Calculated properties

cubic double perovskite BYNO, under uniaxial strain of +0.5% in the [111] direction / DFT (PBEsol) / volume: 14.9 Å³/atom; vs observed: unstrained Ba2YNbO6 (Fm-3m): volume = 14.99 Å³/atom (diffraction)
Na2SiAsP (Ima2) / HSE06 hybrid DFT / mean electron mass: 0.60 m_e
C20H12N4S4 (C2/c) / GW (G0W0@r2SCAN) / computed smallest direct gap: 2.699 eV
CaRb2Se2O8 (R-3m), -1.5% isotropic strain within the (0001) plane / HSE06 hybrid DFT / mean electron mass: 0.48 m_e